Computed values

At the r2SCAN level, Pd(HF2)F4 (C2/c) shows an enthalpy of formation of -1.26 eV/atom.
At the r2SCAN level, Zr4CuP (P4/mcc) shows a theoretical density of 6.74 g/cm^3, a signed distance to the hull of all other phases (positive above) of 66 meV/atom, an E_coh per atom of 5.62 eV/atom and a N(EF) of 0.81 per eV per atom.
At the r2SCAN+rVV10 level, Ta4CoAs (P4/mcc) shows a K0 of 229 GPa.
According to r2SCAN, the (100) facet of Ca3Ga3Sn2O12 (Ia-3d) has a surface energy σ of 1.27 J m⁻².
At the r2SCAN level, the (010) facet of Mn6Fe2Co (Amm2) shows a work function φ of 4.39 eV.
At the r2SCAN+rVV10 level, Mg4Ni (I4/m) shows a ratio of the second-largest to the largest principal plasma energy of 1, a flat-surface absorptance averaged over the solar spectrum of 28 %, a T_vis (daylight, 10 nm thick film) of 14 %, a plasmonic FOM (−Re ε/Im ε) at 633 nm of 0.29, a reflectivity at 633 nm of 67 % and a ΔR between polarizations at 633 nm of 4 points.
At the r2SCAN level, the (10-14) facet of Mn2Fe5Al (R-3m) shows a surface energy σ of 1.91 J m⁻².
According to r2SCAN, Ba3CoO5 (I4/mcm) has a modulus of rigidity (G) of 38 GPa and a Young's modulus of elasticity of 98 GPa.
At the G0W0@r2SCAN level, ordered Sc0.25Al0.75N (Cm) shows a theoretical minimum direct band gap (G0W0+SOC) of 5.57 eV and a theoretical offset of the smallest direct gap above the band gap in G0W0 with SOC of 0.14 eV.
According to r2SCAN, the (210) facet of CsH2PO2 (Pnma) has a surface energy σ of 0.11 J m⁻².
According to HSE06, CdAlON (Pca2_1) has a theoretical band gap Eg of 2.46 eV.
At the full matrix elements in PBEsol, on HSE06's bands level, SrMg2P2 (P-3m1) shows a hole mobility μh (full matrix elements) of 46 cm² V⁻¹ s⁻¹.
According to r2SCAN+rVV10, Na2N2F (R-3m) (remark: the magnetic order is undecided) has a magnetic moment of 0.06 μB/atom.
At the r2SCAN+rVV10 level, the (021) surface of Sc2Se3 (Pnma) (remark: perhaps lowered by a distortion) shows a surface energy σ of 0.73 J m⁻².
According to r2SCAN+rVV10, NaGeN (P63mc) has a maximum acousto-optic figure of merit M2 for longitudinal waves of 7.95 10⁻¹⁵ s³/kg, a maximum Brillouin figure of merit n⁷p²/(ρv) of 99.0 10⁻⁹ m² s/kg, a pressure dependence of the mean index of refraction d⟨n⟩/dP of -2.83 10⁻³ per GPa and a largest stress-optical coefficient of 13.06 per TPa.
At the RPBE level, In3Se4 (R-3m) (compare: mixture) shows a V_RPBE of 31.15 Å3/atom and an E_form (GGA-RPBE) of -0.448 eV/atom.
At the r2SCAN+rVV10 level, ordered MgTe0.5S0.5 (R3m) shows an enthalpy of formation of -1.27 eV/atom.
According to r2SCAN, HfCoGa2 (I4mm) has an avg. imaginary dielectric constant from band-to-band transitions (800–2500 nm) of 31.1, a volume-normalized absorption cross-section of a small spherical particle in water, averaged over λ = 700–1350 nm of 4.3 μm² per μm³ and a volume-normalized absorption cross-section of a small spherical particle in water, averaged over λ = 400–700 nm of 9.8 μm² per μm³.
In experiments on NbTe2 (C2/m), the band gap is 0 eV (a metal, no gap). According to optB86b-vdW, monoclinic NbTe2 (C2/m) has a theoretical band gap Eg of 0.00 eV.
According to r2SCAN, TbAgO2 (R-3m) has a volume of 16.7 Å3/atom.
According to r2SCAN+rVV10, La4Al3O10 (I4/mmm) has a magnetic moment of 0.00 μB/atom.
At the r2SCAN level, Na2CaP4O12 (P4/nbm) shows a K0 of 69 GPa.
As measured, B6P (R-3m) has a shear modulus of 205 GPa (polycrystal, derived from nanoindentation modulus and X-ray bulk modulus) and a Young's modulus of 454 GPa (polycrystal, nanoindentation). According to r2SCAN, B6P (R-3m) has a modulus of rigidity (G) of 203 GPa and a Young's modulus of elasticity of 460 GPa.
At the r2SCAN+rVV10 level, the (101) surface of ZnCl2 (I-42d) shows a surface energy σ of 0.39 J m⁻².